Simulation summary

Al3 Ga1 N2 P2 in Pm / PBEsol / E$_{form}$: -0.73 eV per atom
Ba2 Bi1 O5 Sb1 in P2$_1$ / r²SCAN / E$_{form}$: -2.17 eV per atom
As1 Ga1 In4 P4 in R3m / PBEsol / E$_{form}$: -0.22 eV per atom
rhombohedral Al4C3 in R-3m / CHGNet 0.3.0 (machine-learned potential) / volume per atom: 11.7 A^3/atom [experimental value: volume 11.42 Å³/atom (diffraction)]
Ba1 P2 Pd2 in P4/mmm, same cell size and shape as CaPd$_2$P$_2$ / HSE03+SOC / mean density of states in a window of roughly ±0.2 eV centred on E$_F$: 0.268 states/eV per atom
B2 MnPd in Pm-3m, +2.4% biaxial strain in the (001) plane / SCAN (remark: not the ground state) / calculated bandgap: 0.00 eV [experimental value: unstrained MnPd (P4/mmm): band gap 0 eV (metallic, no gap)]
Ge1 Ni1 Si1 in F-43m / WC / mean density of states in a window of roughly ±0.2 eV centred on E$_F$: 0.331 states/eV per atom / average Fermi velocity: 7.475 10⁵ m/s
Bi1 F1 Te1 in P6$_3$mc, -1% (0001) biaxial strain / AM05 (remark: without LO-TO splitting) / highest optical phonon frequency at Γ: 217 cm-1
Al2 C4 Ti1 W5 in P3m1 / PET-OMAD-S (machine-learned potential) / G$_{Hill}$: 100.8 GPa / Hill-averaged Young's modulus: 262.1 GPa / C$_{11}$: 320.3 GPa / C$_{12}$: 144.5 GPa / C$_{13}$: 175.3 GPa / C$_{33}$: 350.6 GPa
Al2 Fe3 Pb1 in P-6m2 / HSE06 / net magnetic moment μ: 1.24 μ_B/atom
Cd5 Hg1 S5 Se1 in P3m1 / r²SCAN / E$_{form}$: -0.72 eV per atom
Cr2 Ti1 in Fd-3m / LDA / volume per atom: 12.6 A^3/atom [experimental value: Cr2 Ti1 (P63/mmc): volume 14.05 Å³/atom (diffraction)]
ZrSi2O6 in P-31m / OFR2 / E$_{form}$: -2.98 eV per atom
YScGe2O7 in C2 / MACE-MPA-0 (machine-learned potential) / bulk modulus B: 128 GPa
Au1 Cu3 Ni2 in P4/mmm / optPBE-vdW (remark: without LO-TO splitting) / highest optical phonon frequency at Γ: 239 cm-1
Ti3Mn2Pd in P4/mmm / PBEsol / mean density of states in a window of roughly ±0.2 eV centred on E$_F$: 0.468 states/eV per atom / G$_{Hill}$: 62.15 GPa / Hill-averaged Young's modulus: 168.2 GPa / C$_{11}$: 339.7 GPa / C$_{12}$: 115.4 GPa / C$_{13}$: 122.9 GPa